{"formula": "monoclinic C₁₂H₁₆CdN₂S₈", "sg": "C2/m", "case": "+1.6% equibiaxial strain in (010)", "xc": "r2SCAN+D3(BJ)", "cell length a [Å]": 16.94, "cell parameter along the b axis [Å]": 7.722, "lattice parameter c [Å]": 9.491, "density ρ [g/cm3]": 1.727, "average distance from each atom to its closest neighbor [Å]": 1.313, "shortest N nearest-neighbour distance [Å]": 1.334}
{"formula": "tetragonal ThPb", "sg": "I4₁/amd", "xc": "MVS", "average DOS within approximately ±0.2 eV of the Fermi level [states/eV per atom]": 0.713, "average electron speed at the Fermi level [10⁵ m/s]": 4.769}
{"formula": "monoclinic FrNa₂LiCu₂P₂", "sg": "C2/m", "case": "2 GPa", "xc": "PBEsol", "V/N [Å³/atom]": 21}
{"formula": "tetragonal Zr₂TiC₂", "sg": "P4/mbm", "xc": "PET-OMAD-S (machine-learned potential)", "V/N [Å³/atom]": 13}
{"formula": "cubic KTaO₃", "case": "-2% equibiaxial strain in (110)", "xc": "LDA", "electron effective mass m* [mₑ]": 0.37, "experimental value": "unstrained KTaO3 (perovskite, Pm-3m): electron mass 0.8 m_e (density-of-states, Seebeck coefficient)"}
{"formula": "monoclinic BaSiSe₃", "sg": "C2/m", "xc": "PBEsol", "calculated VBM–CBM gap [eV]": 2.0}
{"formula": "rhombohedral GaAlO₃", "sg": "R3m", "xc": "PBEsol", "remark": "without LO-TO splitting", "top zone-centre optical mode [1/cm]": 769}
{"formula": "orthorhombic ordered Si₀.₅Ge₀.₄Sn₀.₁", "sg": "Imm2", "case": "ε = +2.4% along [001], all other strain components zero", "xc": "HSE06", "average distance from each atom to its closest neighbor [Å]": 2.440, "shortest Si nearest-neighbour distance [Å]": 2.398, "longest Si–neighbour distance in the first coordination sphere [Å]": 2.568}
{"formula": "triclinic C₆H₁₁NO₂", "sg": "P-1", "case": "+0.5% [010] uniaxial strain", "xc": "rVV10", "remark": "doubtful: the cell isn't fully relaxed", "V/N [Å³/atom]": 8, "experimental value": "unstrained C6H11NO2 (P-1): volume 8.07 Å³/atom (293 K, diffraction)"}
{"formula": "tetragonal Sc₄FePd", "sg": "P4/mmm", "xc": "r²SCAN", "average DOS within approximately ±0.2 eV of the Fermi level [states/eV per atom]": 0.649}
{"formula": "GeSb₂Te₄", "case": "two-dimensional (2D) nanosheet, uniaxial ε = +2% along the shortest lattice translation", "xc": "LDA", "remark": "doubtful: the gap is so narrow that the bands may be inverted", "electron effective mass m* [mₑ]": 0.10}
{"formula": "hexagonal close-packed Ni", "case": "-3% equibiaxial strain in (10-10)", "xc": "MEAM (force field)", "lowest zone-center optical phonon frequency (negative if imaginary) [1/cm]": 173.6}
{"formula": "YbNi2As2", "sg": "I4/mmm", "case": "-1% biaxial strain in the (100) plane", "xc": "HSE06", "average DOS within approximately ±0.2 eV of the Fermi level [states/eV per atom]": 0.345, "E(ε) − E(0) [meV atom⁻¹]": 2.377, "average in-plane normal stress (+ tensile, − compressive) [GPa]": -2.458}
{"formula": "cubic Ni₄CuIn", "sg": "F-43m", "xc": "MACE-MPA-0 (machine-learned potential)", "formation energy [eV atom⁻¹]": 0.0}
{"formula": "chalcopyrite CuGaS₂", "sg": "I-42d", "case": "-1.2% equibiaxial strain in (110)", "xc": "HSE06", "calculated minimum direct energy gap [eV]": 2.268, "experimental value": "unstrained CuGaS2 (chalcopyrite, I-42d): band gap 2.43 eV (direct)"}
{"formula": "monoclinic CsGaSe₃", "sg": "Cc", "xc": "PBEsol", "calculated VBM–CBM gap [eV]": 1.6, "experimental value": "CsGaSe3 (P21/c): optical gap 2.17 eV (at an unstated temperature, by diffuse reflectance, on a powder)"}
{"formula": "orthorhombic Cs₃KRb₂Te₆", "sg": "Imm2", "xc": "B1WC", "calculated minimum direct energy gap [eV]": 2.094}
{"formula": "In2ZnTe2", "sg": "P21/m", "xc": "HSE06", "calculated VBM–CBM gap [eV]": 0.0}
{"formula": "chalcopyrite AgGaS₂", "case": "+3% [100] uniaxial strain", "xc": "r²SCAN", "V/N [Å³/atom]": 22, "experimental value": "unstrained AgGaS2 (I-42d): volume 21.15 Å³/atom (diffraction)"}
{"formula": "orthorhombic SiClF₃", "sg": "Cmc2₁", "case": "3 GPa", "xc": "MS0", "electron effective mass m* [mₑ]": 0.55}
{"formula": "trigonal ordered GaSe₀.₆₂₅S₀.₃₇₅", "sg": "P3m1", "xc": "PBEsol+D3(BJ)", "V/N [Å³/atom]": 22}
{"formula": "monoclinic Ti₂NbVO₈", "sg": "P2/m", "xc": "HSE06", "net magnetic moment μ [μB per atom]": 0.2}
{"formula": "trigonal SnMo₃Se₂Te₆", "sg": "P3m1", "xc": "HSE06", "average DOS within approximately ±0.4 eV of the Fermi level [states/eV per atom]": 0.170}
{"formula": "Heusler Mn₂VAl", "sg": "Fm-3m", "xc": "LDA", "net magnetic moment μ [μB per atom]": 0.5, "experimental value": "saturation moment per atom 0.475 μB (4.2 K, magnetisation)"}
{"formula": "rhombohedral K₄CdAsP", "sg": "R3m", "xc": "LDA", "direction-averaged hole mass m_h (harmonic mean) [mₑ]": 1.943}
{"formula": "monoclinic SrLuF₅", "sg": "C2/c", "xc": "HSE06", "V/N [Å³/atom]": 14}
{"formula": "trigonal ZnGeF₆", "sg": "P-31c", "xc": "r²SCAN", "V/N [Å³/atom]": 11}
{"formula": "monoclinic CsInSe₂", "sg": "C2/c", "xc": "LDA", "calculated minimum direct energy gap [eV]": 1.816}
{"formula": "tetragonal SrMnGe", "sg": "P4/nmm", "xc": "LDA", "formation energy [eV atom⁻¹]": -0.3}
{"formula": "Sr2RhCdN", "sg": "P4/mmm", "xc": "HSE06", "calculated VBM–CBM gap [eV]": 0.0}
{"formula": "hexagonal Fe₃Sn", "sg": "P6₃/mmc", "case": "-0.5% [1-100] uniaxial strain", "xc": "PBEsol", "average DOS within approximately ±0.2 eV of the Fermi level [states/eV per atom]": 0.657, "degree of spin polarisation around E_F [%]": -8.67, "maximum site-projected spin moment [μB]": 2.240, "E(ε) − E(0) [meV atom⁻¹]": 0.133, "uniaxial normal stress (compression negative) [GPa]": -0.783, "experimental value": "unstrained Fe3Sn (P63/mmc): ordered moment 2.2 μB (for Fe, saturation magnetisation)"}
{"formula": "orthorhombic NbCo₆Ti₅", "sg": "Cmmm", "xc": "PBEsol", "formation energy [eV atom⁻¹]": -0.3}